First-principles data

With hybrid DFT (HSE06), we obtain for hexagonal tungsten diselenide (P-6m2) (under an applied pressure of 8 GPa) a calculated band gap of 1.48 eV. Measurements on WSe2 (P-6m2) find an optical gap of 1.74 eV (film, 1 layer, 0 K, photoluminescence of the neutral exciton).

With r2SCAN+D3(BJ), we obtain for monoclinic C$_7$H$_6$N$_2$ (P2$_1$) (under an applied pressure of 0.5 GPa) (remark: doubtful) a reciprocal of the direction-averaged inverse hole effective mass of 5.975 mₑ.

With EAM (force field), we obtain for Ti6MoCo5 (Immm) an arithmetic mean of the Voigt and Reuss shear moduli of 34.25 GPa, an E$_{Hill}$ of 94.29 GPa, a Hill-averaged Poisson ratio of 0.377, an aggregate compressional wave velocity V$_P$ of 5.215 km/s, an aggregate shear-wave velocity V$_S$ of 2.320 km/s and a Θ$_D$ (elastic) of 317.9 K.

With hybrid DFT (HSE06), we obtain for VMnGa (I4mm) (remark: doubtful: it includes the strain energy of another functional's geometry) a formation energy from the elements of 0.31 eV atom⁻¹.